Calculated properties

NaMnIrO4 (P4322)
functional: PBE+U
volume: 12.4 Å³/atom

Fe2Pt3Pd3 (P4mm)
functional: PBEsol
volume: 14.2 Å³/atom

YLu2ScO6 (R3), -0.5% biaxial strain in the (11-20) plane
functional: PET-OMat-S (machine-learned potential)
volume: 14.1 Å³/atom

LuAl$_2$GaO$_6$ (lutetium aluminum gallium oxide) (#146)
functional: SevenNet-l3i5 (machine-learned potential)
volume: 10.2 Å³/atom

intermetallic Au$_3$Ag$_3$Sn$_2$ (#38)
functional: LDA
volume: 17.8 Å³/atom

magnesium sulphide (MgS) (#186), ε_[1$\bar{1}$00] = -1%, uniaxial
functional: PBEsol+D3
volume: 22.5 Å³/atom
experimental value: unstrained MgS (Fm-3m): volume = 17.61 Å³/atom (diffraction)

Mg4Te3Se (P-43m)
functional: revTPSS
volume: 32.0 Å³/atom

lanthanum nickel carbide (LaNiC$_2$) (#38)
functional: MACE-MPA-0 (machine-learned potential)
volume: 13.9 Å³/atom

CdHgTe$_2$ (cadmium mercury telluride) (#115)
functional: PBEsol
volume: 34.6 Å³/atom

In$_2$GaAlS$_6$ (indium gallium aluminum sulfide) (#8)
functional: SevenNet-0 (machine-learned potential)
volume: 23.7 Å³/atom

germanium-III
functional: PBEsol
volume: 20.4 Å³/atom
experimental value: volume = 20.45 Å³/atom (diffraction)

Cu$_2$Cd$_3$P$_{10}$ (copper cadmium phosphide) (#160), ε_[1$\bar{1}$00] = +0.5%, uniaxial
functional: PBE
volume: 20.0 Å³/atom

Zn2SSe (R3m), +2.4% uniaxial strain along [0001]
functional: PW91
volume: 22.0 Å³/atom

SrBiFeMnO6 (R3), -3% uniaxial strain along [0001]
functional: PET-OMat-S (machine-learned potential)
volume: 11.9 Å³/atom

Sr2RuSnO6 (P4/mbm, tetragonal)
functional: PBEsol
volume: 12.5 Å³/atom

InRbH$_2$O$_2$ (#38)
functional: rev-vdW-DF2
volume: 16.5 Å³/atom

wurtzite magnesium telluride, at a pressure of 3 GPa
functional: LDA
volume: 30.9 Å³/atom
experimental value: MgTe (P63mc) at ambient pressure: volume = 32.42 Å³/atom (diffraction)

CaZn2O3 (P3m1)
functional: PBEsol
volume: 13.5 Å³/atom

intermetallic Ti$_3$Pb (#194)
functional: RPBE
volume: 19.3 Å³/atom

SnGe (tin germanide) (#156), (0001)-plane biaxial strain: +1%
functional: r2SCAN
volume: 29.4 Å³/atom

ZrTi2PdSi4 (Pm)
functional: PBEsol
volume: 15.4 Å³/atom

cadmium metastannate (CdSnO$_3$) (#155)
functional: PBEsol
volume: 12.9 Å³/atom

Al$_2$GaPAs$_2$ (#8)
functional: PBE
volume: 22.6 Å³/atom

Cr$_3$FeCo$_3$B$_7$ (chromium iron cobalt boride) (#63)
functional: PBE
volume: 8.3 Å³/atom